First-principles data

crystal & space group & theory & result & measured \\
\hline
MgHg5S6 & C2 & HSE06 & calculated least direct gap 2.66 eV; density 6.64 g/cm³; energy above competing phases 31 meV/atom & - \\
Be3CoSe4 & I-42m & HSE06 & calculated least direct gap 2.83 eV; calculated band gap with spin-orbit coupling 2.73 eV & - \\
MoO₃ & No. 160 & HSE06 & calculated least direct gap 4.50 eV; calculated band gap with spin-orbit coupling 3.28 eV & MoO3 (orthorhombic alpha-MoO3, Pnma): smallest direct gap = 3.2 eV (nanostructure, diffuse reflectance spectroscopy); MoO3 (α): band gap = 3.0 eV (approximate, reported values vary from 2.7 to 3.2 eV) \\
Li₂CuNbSe₂S₂ & No. 35 & HSE06 & calculated least direct gap 3.10 eV & - \\
Ca₂Ge₃O₈ & No. 166 & HSE06 & calculated least direct gap 4.96 eV; calculated band gap with spin-orbit coupling 4.56 eV & - \\
HgSO₄ & No. 31 & HSE06 & calculated least direct gap 3.81 eV; calculated band gap with spin-orbit coupling 3.18 eV & band gap = 4.13 eV (298 K, UV-Vis-NIR transmittance) \\
Sr₄Ga₈Ge₁₅ & No. 121 & HSE06 & calculated least direct gap 0.55 eV & - \\
ordered Ba₀.₅Sr₀.₅O & No. 166 & HSE06 & calculated least direct gap 4.00 eV & - \\
Mg₂Hf₃O₈ & No. 212 & r²SCAN0 & calculated least direct gap 7.79 eV; density 7.19 g/cm³; energy above competing phases 92 meV/atom & - \\
Ge2SeS & Pmc21 & HSE06 & calculated least direct gap 1.62 eV & Ge2SeS (alloy, Pnma): smallest direct gap = 1.38 eV (polarised absorption and photoreflectance) \\
La2Pt2O7 & Fd-3m & r²SCANh & calculated least direct gap 2.54 eV; density 8.93 g/cm³; energy above competing phases -13 meV/atom & - \\
K₂SnSi₃As₆ & No. 15 & HSE06 & calculated least direct gap 1.36 eV & - \\